r2SCAN run on Cu₂O (Pn-3m), (001) in-plane biaxial strain of +2.4%, no out-of-plane cell relaxation finished: electron band mass = 0.90 m0; vs observed: unstrained Cu2O (cuprite, Pn-3m): electron mass 0.99 m_e (polaron mass, before polaron correction)
RPBE run on PbCd₂S₃ (Cc), -3.6% [010] uniaxial strain, lateral dimensions fixed finished: electron band mass = 0.74 m0
GFN1-xTB (tight binding) run on ordered MoSe₀.₅S₁.₅, nanosheet, uniaxially strained by -0.8% along a shortest lattice vector finished: electron band mass = 0.55 m0
PBEsol run on Cs2AgBiBr6 (Fm-3m), -1.5% uniaxial strain along [111] (remark: doubtful) finished: electron band mass = 0.28 m0
PBEsol run on YTaO₄ (P-4m2) (remark: doubtful) finished: electron band mass = 0.66 m0
LDA run on pyrochlore La2Ti2O7 (Fd-3m) finished: electron band mass = 0.88 m0
r2SCAN run on ZrSn2S3Se3, sheet, on the lattice of TiSn2S3Se3 finished: electron band mass = 0.38 m0
GLLB-SC run on beta-Li₃Sb, +2.4% biaxial strain parallel to (111) finished: electron band mass = 0.35 m0
mBJ run on Zn₆Te₅O (P31m) finished: electron band mass = 0.19 m0
optB86b-vdW run on ordered Si₀.₅Ge₀.₅ (Pm) (remark: doubtful: the gap is so narrow that the bands may be inverted) finished: electron band mass = 0.39 m0
r2SCAN run on Sr₃ZrTi₂O₉ (P4/mmm), +2% biaxial strain parallel to (110) finished: electron band mass = 0.70 m0
LDA run on ordered Ge₀.₅Sn₂.₅N₄ (I-4) finished: electron band mass = 0.09 m0
PBEsol run on Sn3Ge4Se4Te3 (R3m) (remark: doubtful: the gap is so narrow that the bands may be inverted) finished: electron band mass = 0.10 m0
PBE run on cubic CdSe (F-43m) finished: electron band mass = 0.06 m0; vs observed: CdSe (F-43m): electron mass 0.119 m_e (film, doped, 10.5 nm, 4.2 K, cyclotron resonance)
LDA run on Bi₂FeAlO₆ (Pmm2), +2% biaxial strain parallel to (001) (remark: not the ground state; doubtful) finished: electron band mass = 2.09 m0
PBE run on ordered Ga₀.₈Al₀.₂As (Cm), +1% uniaxial strain parallel to [010] finished: electron band mass = 0.03 m0
revTPSS run on BeIn₂P₂S (P-6m2) (remark: doubtful: the gap is so narrow that the bands may be inverted) finished: electron band mass = 0.36 m0
r2SCAN run on cubic CsGeCl3 (Pm-3m) finished: electron band mass = 0.17 m0
PBE run on Ga₅AlN₆ (R3) finished: electron band mass = 0.19 m0
PBEsol run on CaHF (F-43m) (remark: doubtful) finished: electron band mass = 2.00 m0
r2SCAN run on ordered In₀.₅GaAl₀.₅O₃ (R3) finished: electron band mass = 0.27 m0
LDA run on ZrSi₄GeN₈ (I-4), +1.6% biaxial strain parallel to (001) finished: electron band mass = 0.54 m0
PBEsol run on PbSnTe₂ (R-3m) (remark: doubtful: the gap is so narrow that the bands may be inverted) finished: electron band mass = 0.11 m0
PBE+D3(BJ) run on Sn2S3Se (Cm) (remark: doubtful) finished: electron band mass = 0.33 m0